With r2SCAN, we obtain for Li2SrTa2O7 (I4/mmm) a calculated bandgap of 2.71 eV. Experiment gives it a band gap of 3.9 eV (powder, diffuse reflectance).

With HSE06+D3(BJ), we obtain for orthorhombic FH3MgZn (Amm2, #38) a calculated bandgap of 2.81 eV.

Calculations on Fe2Ni5 (C2/m) (+4.5% biaxial strain in the (001) plane, other dimensions held) with PBEsol yield a calculated bandgap of 0.00 eV.

Calculations on orthorhombic ordered Cd0.5Zn0.5O (Cmmm, #65) with TPSS yield a calculated bandgap of 0.15 eV.

Calculations on MgZnO2 (Pm) with HSE06@PBE yield a calculated bandgap of 3.44 eV. Experiment gives Mg0.5Zn0.5O (alloy) a band gap of 4.5 eV (film, metastable solid solution).

With PBE0, we obtain for hexagonal I3La (P63/m, #176) a calculated bandgap of 3.83 eV. As measured, I3La (Cmcm) has a band gap of 3.3 eV.

Calculations on W7Co (Cmmm) with r2SCAN yield a calculated bandgap of 0.00 eV.

Calculations on trigonal ordered W0.25Mo0.75Se0.5Te1.5 (P3m1, #156) (+0.75% uniaxial strain along [0001]) with rev-vdW-DF2 yield a calculated bandgap of 0.25 eV.

With BLYP, we obtain for tetragonal CoFeMn (I4mm, #107) (-2% uniaxial strain along [110]) (remark: doubtful) a calculated bandgap of 0.00 eV.

With PBE, we obtain for a nanosheet of S2Se2TaW (+1% biaxial strain in its plane) a calculated bandgap of 0.00 eV.

With HSE06@PBE, we obtain for LiBO2 (P21/c) (at 4 GPa) a calculated bandgap of 8.26 eV. When LiBO2 (P21/c) at ambient pressure is measured, the optical gap is 7.56 eV (vacuum-UV transmission cutoff).

Calculations on trigonal Mg2O3Zn (P3m1, #156) (-1.6% biaxial strain in the (0001) plane) with LDA yield a calculated bandgap of 1.80 eV.

Calculations on monoclinic Ag2Al5Cu2Rh (Cm, #8) (+1.5% shear strain between [001] and [010]) with PBE yield a calculated bandgap of 0.00 eV.

Calculations on α-cristobalite O2Si with PBE+D3 yield a calculated bandgap of 5.67 eV. As measured, O2Si (quartz, P3121) has a band gap of 9.0 eV (approximate).

Calculations on cubic CsF6NiRb (F-43m, #216) with HSE06 yield a calculated bandgap of 4.34 eV.

Calculations on ZrO2 (P42/mnm) (on the lattice of TiO2) with SCAN yield a calculated bandgap of 4.62 eV. Measurements on ZrO2 (phase not stated) find a band gap of 5.8 eV (gate oxide).